Computed values

Q: What does DFT-HSE06 give for Au₅La₄Ca (space group P4/mmm)?
A: The calculated energy band gap is 0.00 eV.

Task: estimate the HSE03 result for La₄AsPTe₂ (space group Pmm2).
Answer: calculated energy band gap 0.00 eV

Measurements on bulk CuInS2 (chalcopyrite, I-42d) find a band gap of 1.43 eV.
Task: estimate the DFT-HSE06 result for the (010) surface plane of copper indium sulfide (space group Pna2₁) (15.5 Å film).
Answer: calculated energy band gap 1.67 eV

Experiment gives NiCu2GeS4 (I-4) a band gap of 1.8 eV (film).
Q: What does DFT-PBEsol give for NiCu₂GeS₄ (space group Fmm2)?
A: The calculated energy band gap is 0.00 eV.

Q: What does DFT-HSE06 give for the (100) surface of Ta2Mo (space group C2/m) (8.0 Å film)?
A: The calculated energy band gap is 0.00 eV.

Q: What does HSEsol give for AgZrSc₄ (space group P4/mmm)?
A: The calculated energy band gap is 0.00 eV.

Q: What does DFT-HSE06 give for the (010) surface plane of Cr₂MnAg₂S₆ (space group C2/m) (5.1 Å film)?
A: The calculated energy band gap is 1.01 eV.

Q: What does DFT-HSE06 give for the (110) surface plane of Zn₂MgTe₃ (space group C222₁) (17.7 Å film)?
A: The calculated energy band gap is 2.60 eV.

Task: estimate the DFT-r2SCAN result for the (10-10) surface plane of Zn₆Pd₃La₂ (space group P-62m) (6.6 Å film).
Answer: calculated energy band gap 0.00 eV

Experiment gives bulk In0.5Ga0.5Sb (alloy, F-43m) a band gap of 0.34 eV.
Task: estimate the HSEsol result for the (100) surface plane of ordered In₀.₅Ga₀.₅Sb (space group Pmn2₁) (11.1 Å film).
Answer: calculated energy band gap 1.03 eV

Task: estimate the DFT-r2SCAN result for the (11-20) surface plane of PtCo₂Ir (space group R-3m) (6.6 Å film).
Answer: calculated energy band gap 0.00 eV

Task: estimate the DFT-HSE06 result for the (10-11) surface plane of Au₃Ba₄ (space group R-3m) (9.4 Å film).
Answer: calculated energy band gap 0.00 eV

Task: estimate the DFT-HSE06 result for the (010) surface plane of YSbS₃ (space group P2₁/m) (12.2 Å film).
Answer: calculated energy band gap 2.19 eV

Q: What does MS1 give for GaPt₂Si (space group P2₁/m)?
A: The calculated energy band gap is 0.00 eV.

Task: estimate the HSE12s result for the (110) surface of Rh5AgIn4 (space group P4/mmm) (9.0 Å film).
Answer: calculated energy band gap 0.00 eV

Q: What does DFT-HSE06 give for the (110) surface plane of Ni₃PtFe₃Mn (space group P4mm) (9.2 Å film)?
A: The calculated energy band gap is 0.00 eV.

Q: What does DFT-HSE06 give for Cu₂Pd₃V (space group P4/mmm)?
A: The calculated energy band gap is 0.00 eV.

Q: What does DFT-PBEsol give for the (110) surface plane of AlTi₂HfN (space group Cmcm) (6.0 Å film)?
A: The calculated energy band gap is 0.00 eV.

Q: What does DFT-HSE06 give for Cu₄Co₄Ru (space group I4/mmm)?
A: The calculated energy band gap is 0.00 eV.

Task: estimate the MS1 result for the (101) surface plane of OsRb₂O₄ (space group I-42m) (5.1 Å film).
Answer: calculated energy band gap 1.40 eV

Q: What does DFT-r2SCAN give for AlNaPo₂ (space group I4/mcm)?
A: The calculated energy band gap is 1.32 eV.

Q: What does DFT-HSE06 give for the (101) surface of Ta3B2 (space group P4/mbm) (5.8 Å film)?
A: The calculated energy band gap is 0.00 eV.

Q: What does DFT-HSE06 give for the (100) surface plane of InZn₃Ca₄ (space group I4/mmm) (7.8 Å film)?
A: The calculated energy band gap is 0.00 eV.

Q: What does DFT-HSE06 give for the (100) surface plane of Ga₂MoNb₂ (space group P4/mbm) (10.1 Å film)?
A: The calculated energy band gap is 0.00 eV.